Calculated properties

We ran HSE06@PBE on the (110) rutile germanium oxide surface in #136 (t_film = 15.7 Å) and found that its electron affinity χ is 6.0 eV.
Experiment gives LiF (Fm-3m) an electron affinity of 1 eV (nanostructure, 15 nm nanocrystalline film on Si(001), not epitaxial, (e). We ran DFT (PBE) on the (110) surface of LiF in Fm-3m (21.3 Å film) and found that its electron affinity χ is 1.0 eV.
We ran rVV10 on a nanosheet of monoclinic Mo₂Te₃S in #8 (3L) (remark: doubtful) and found that its electron affinity χ is 3.9 eV.
When a sheet of BiSbTe3 in R3m (2 layers) is calculated with r2SCAN+rVV10 (remark: doubtful), the electron affinity χ is 4.3 eV.
We ran DFT-LDA on the (112̄0) trigonal indium aluminum nitride InAlN₂ surface in #156 (t_film = 10.0 Å) and found that its electron affinity χ is 4.5 eV.
When the (110) cubic tricesium hexafluoroaluminate surface (t_film = 6.5 Å) is calculated with PBE0@PBE, the electron affinity χ is 0.9 eV.
We ran hybrid DFT (HSE06) on the (010) monoclinic indium gallium arsenide In₂Ga₃As₅ surface in #8 (t_film = 8.2 Å) and found that its electron affinity χ is 3.6 eV.
We ran PBEsol+D3(BJ) on the (11-20) surface of AlBN2 in P3m1 (5.7 Å film) and found that its electron affinity χ is 2.7 eV.
We ran rSCAN on the (112̄0) trigonal ZnHgSSe surface in #156 (t_film = 6.1 Å) and found that its electron affinity χ is 4.3 eV.
We ran DFT-LDA on a (110) slab of gallium aluminum nitride GaAlN₂ (~10 Å thick ({100} of the parent cubic lattice)) and found that its electron affinity χ is 4.2 eV.
In experiments on the (110) surface of InP (F-43m), the electron affinity is 4.4 eV ((110) face, derived from the photoelectric threshold). When the (110) surface of zinc-blende InP in F-43m (12.6 Å film) is calculated with revTPSS, the electron affinity χ is 4.1 eV.
When a nanosheet of β-gallium monosulfide in #194 (3L) is calculated with vdW-DF2, the electron affinity χ is 5.0 eV.
When the (001) cubic rubidium fluoride surface in #225 (t_film = 13.7 Å) is calculated with LAK, the electron affinity χ is 0.4 eV.
When a nanosheet of InAl₅TeSe₃S₂ is calculated with DFT (PBEsol) (remark: doubtful), the electron affinity χ is 3.9 eV.
When Ga2O3 (β) is measured, the electron affinity is 4 eV (bulk). When the (112̄0) rhombohedral gallia surface in #148 (t_film = 5.1 Å) is calculated with r2SCAN+D4, the electron affinity χ is 4.7 eV.
When a sheet of BiSbSe3 is calculated with DFT (PBE), the electron affinity χ is 5.0 eV.
When the (001) scheelite-type zirconium orthogermanate surface (t_film = 5.3 Å) is calculated with optB88-vdW, the electron affinity χ is 3.9 eV.
In experiments on the (110) surface of GaSb (F-43m), the electron affinity is 4.06 eV (single crystal, (110) face, photoelectric threshold minus gap). We ran DFT-LDA on the (110) gallium(III) antimonide surface (t_film = 11.0 Å) and found that its electron affinity χ is 4.4 eV.
We ran hybrid DFT (HSE06) on a nanosheet of rhombohedral gallium aluminum oxide GaAlO₃ in #160 (1 layer thick) (remark: doubtful) and found that its electron affinity χ is 6.6 eV.
Experimentally, GeTe (R3m) has an electron affinity of 4.2 eV (2e+20 carriers per cm³, from Al-Al2O3-GeTe junction, tunnelling). We ran DFT (PBEsol) on the (11-20) surface of alpha-GeTe in R3m (4.2 Å film) and found that its electron affinity χ is 4.1 eV.
When a sheet of As4P3Br3 in Cm (1 layer) is calculated with HSE06@PBE (remark: doubtful), the electron affinity χ is 4.2 eV.
When the (0001) trigonal intermetallic CaMg₂Bi₂ surface in #164 (t_film = 22.8 Å) is calculated with SCAN, the electron affinity χ is 3.0 eV.
We ran PBE0@PBE on the (11-20) surface of CdZnS2 in P3m1 (5.9 Å film) and found that its electron affinity χ is 3.1 eV.
We ran DFT (r2SCAN) on the (110) chalcopyrite AGS surface (t_film = 4.1 Å) and found that its electron affinity χ is 3.6 eV.
We ran DFT (PBEsol) on the (001) tetragonal lead tungsten sulfide PbWS₄ surface in #88 (t_film = 11.6 Å) and found that its electron affinity χ is 5.2 eV.
Experiment gives SnS2 (2H polytype, hexagonal layered, P-3m1) an electron affinity of 4.16 eV (single crystal, (001) face, 300 K, IPES and XPS secondary electron cut-off). We ran DFT (r2SCAN) on the (001) surface of SnS2 in Fd-3m (7.9 Å film) and found that its electron affinity χ is 4.9 eV.
When the (110) zinc-blende SiGe surface (21.8 Å film with H-terminated surfaces) is calculated with optB86b-vdW, the electron affinity χ is 3.8 eV.
We ran r2SCAN+D3(BJ) on a nanosheet of monoclinic diphosphorus triselenide in #14 (1 layer thick) and found that its electron affinity χ is 3.6 eV.
When a nanosheet of monoclinic SnSSe in #12 (1 layer thick) is calculated with DFT-LDA, the electron affinity χ is 5.5 eV.
As measured, Si3N4 (amorphous) has an electron affinity of 2.1 eV. When the (0001) beta-trisilicon tetranitride surface (t_film = 7.3 Å) is calculated with vdW-DF, the electron affinity χ is 4.0 eV.
Measurements on the (110) surface of ZnS (F-43m) find an electron affinity of 3.8 eV ((110) face, photoemission ionisation energy minus band gap). When the (110) facet of sphalerite (zinc(II) sulfide) (t_film = 3.9 Å) is calculated with DFT (PBE), the electron affinity χ is 3.3 eV.
We ran TPSS on a nanosheet of tin platinum selenide SnPtSe₄ and found that its electron affinity χ is 4.6 eV.